Simulation summary

## FeAgZn4 (P4/mmm)
r2SCAN results
states at the Fermi level per eV per atom of its element (Fe 3d): 0.62
states at the Fermi level per eV per atom of its element (Ag 4d): 0.025
states at the Fermi level per eV per atom of its element (Zn 3d): 0.006

## ZrTiSb (P4/nmm)
r2SCAN results
plasma frequency: 2.26 eV
rms Fermi velocity: 2.78 ×10⁵ m/s
resistivity times mean free path: 30.4 ×10⁻¹⁶ Ω m²
lowest plasma frequency: 2.16 eV
highest plasma frequency: 2.30 eV
resistivity times mean free path along best axis: 28.7 ×10⁻¹⁶ Ω m²

## Y₃Cu₂Zn (P4/mmm)
r2SCAN results
elastic constant (C11): 115 GPa
elastic constant (C12): 50.3 GPa
elastic constant (C13): 50.9 GPa
elastic constant (C33): 111 GPa
elastic constant (C44): 38.9 GPa
elastic constant (C66): 40.9 GPa

## Tl3BiPu2S6 (C2/m)
r2SCAN+rVV10 results
electron density of states mass: 7.3 m_e
effective density of conduction states at 300 K: 4.9e+20 per cm³
distance to the next conduction band of its spin: 0.03 eV
hole mass: 19 m_e
hole density of states mass: 9.8 m_e
effective density of valence states at 300 K: 7.7e+20 per cm³

## Ca2PdZn7 (P-4m2)
r2SCAN results
volume: 18 Å³ per atom

## Y7C2Sb3 (Cmmm)
r2SCAN results
states at the Fermi level per eV per atom of its element (Y 4d): 0.74
states at the Fermi level per eV per atom of its element (C 2p): 0.13
states at the Fermi level per eV per atom of its element (Sb 5s): 0.018
states at the Fermi level per eV per atom of its element (Sb 5p): 0.11

## MgAg₆Al₆ (P6/mmm)
r2SCAN results
nearest neighbours (Al–Al): 2.67 Å
nearest neighbours (Ag–Al): 2.70 Å
nearest neighbours (Mg–Ag): 2.97 Å

## HfTa₂Ir₉ (P4/mmm)
r2SCAN results
bulk modulus: 332 GPa

## Ti6PtZn5 (Cmmm)
r2SCAN results
sizes of spin moments (with spin-orbit coupling, Ti): 0.71 μB

## AuSe₆Cl₂ (P-1)
r2SCAN+rVV10 results
electron mass (at 18° from [1−10]): 1.2 m_e
electron mass (at 18° from the normal to the ab plane): 2.5 m_e
electron mass (at 24° from [110]): 20 m_e

## CaYCo₄P₄ (P4/mmm)
r2SCAN results
field gradient Vzz (Co): -2.45 ×10²¹ V/m²
field gradient's asymmetry (Co): 0.31
quadrupole coupling size (Co): 24.9 MHz
highest NQR line (Co): 5.28 MHz

## BaAuPuTe3 (Cmcm)
HSE06 results
computed band gap: 1.0 eV

## alpha-GaPO4 (P3121)
r2SCAN results
electron density of states mass: 0.50 m_e
effective density of conduction states at 300 K: 8.9e+18 per cm³
distance to the next conduction band: 1.20 eV
hole mass: 14 m_e
hole density of states mass: 26 m_e
effective density of valence states at 300 K: 3.3e+21 per cm³

## Ca₄SbAs₂ (I-42d)
r2SCAN+rVV10 results
mean Bader charge (Ca): 1.39 e
mean Bader charge (Sb): -1.77 e
mean Bader charge (As): -1.89 e

## Ca₃Au₉Zn₂ (Immm)
r2SCAN results
volume: 21 Å³ per atom

## YCu2Au4 (I4/mmm)
r2SCAN results
interband ε2 (3 eV): 8.3
interband ε2 (5 eV): 6.6

## La₂Al₂Ge (Cmcm)
r2SCAN results
formation energy: -0.7 eV per atom

## Na8As2S (C2/m)
r2SCAN results
field gradient Vzz (As): -3.90 ×10²¹ V/m²
field gradient's asymmetry (As): 0.69
quadrupole coupling size (As): 29.3 MHz
highest NQR line (As): 15.8 MHz
field gradient Vzz (S): 1.05 ×10²¹ V/m²
field gradient's asymmetry (S): 0.93

## Tl₂ZnGeCl₆ (R-3)
r2SCAN+rVV10 results
hole mass (in the ab plane): 0.84 m_e
hole mass (along c): 0.94 m_e

## MnWO₄ (P2₁/c)
r2SCAN+U results
gap slope with pressure: -47.8 meV/GPa
computed gap slope with log volume: 7.47 eV
computed least direct gap slope with log volume: 7.37 eV
log moment slope with log volume: 0.19
hydrostatic bulk modulus: 156 GPa
expt.: MnWO4 (P2/c): bulk modulus = 131 GPa (single crystal, high-pressure single-crystal diffraction of Macavei and Schulz)

## PdSe₂Cl₆ (C2/c)
r2SCAN+rVV10 shifted to the HSE06 gap results
onset of direct absorption at 1 per μm: 2.79 eV
computed onset above band gap: 0.20 eV
onset of direct absorption at 10 per μm: 3.09 eV
direct absorption at 589 nm: 0.00 per μm
efficiency of an ideal solar cell 0.5 μm thick by direct absorption: 6.6 %

## U₂Cu₂As₃O (P4/nmm)
r2SCAN results
electrons per atom (filled shells, As 4s): 1.5
band centre from the Fermi level (filled shells, As 4s): -11.23 eV
electrons per atom (filled shells, As 4p): 3.6
band centre from the Fermi level (filled shells, As 4p): -3.35 eV
electrons per atom (filled shells, O 2p): 4.6
band centre from the Fermi level (filled shells, O 2p): -5.72 eV

## Cs₃Au₂Br (P4/mmm)
HSE06 results
computed least direct gap: 2.59 eV
computed band gap with spin-orbit coupling: 1.98 eV
computed least direct gap with spin-orbit coupling: 2.28 eV

## AcGeIrO₆ (P-31c)
r2SCAN results
hole mass (in the ab plane): 1.9 m_e

## Sr3Ge4Si2 (C2/m)
r2SCAN results
interband ε2 (3 eV): 11
interband ε2 (5 eV): 7.5

## BaNiIrO₆ (P312)
r2SCAN+U results
energy above hull: 64 meV/atom
density: 6.30 g/cm³
formation energy with spin-orbit coupling: -1.397 eV/atom

## uvarovite (Ca₃Cr₂Si₃O₁₂)
r2SCAN+U results
Neel temperature: 8.5 K
mean field temperature: 10 K
Curie Weiss temperature: 1.7 K
magnon bandwidth: 2.9 meV
fastest magnon speed: 0.58 km/s

## Ag5Br4Cl2 (C2/m)
r2SCAN+rVV10 results
mean Bader basin volume (Ag): 20.4 Å³
mean Bader basin volume (Br): 31.8 Å³
mean Bader basin volume (Cl): 23.2 Å³

## Ni₂FeV₃(PO₄)₆ (P1)
r2SCAN+U results
formation energy: -2.3 eV per atom

## CdIn₂Cl₂F₂ (C2/m)
HSE06 results
computed band gap: 3.0 eV

## RbVO₂(IO₃)₂ (P-1)
r2SCAN results
electrons per atom (filled shells, Rb 4p): 6.0
band centre from the valence band top (filled shells, Rb 4p): -8.03 eV
electrons per atom (filled shells, V 3d): 2.9
band centre from the valence band top (filled shells, V 3d): -2.90 eV
electrons per atom (filled shells, I 5p): 2.2
band centre from the valence band top (filled shells, I 5p): -4.96 eV

## Rb₃TcH₈ (I-42m)
r2SCAN results
hole mass (in the ab plane): 19 m_e
hole mass (along c): 18 m_e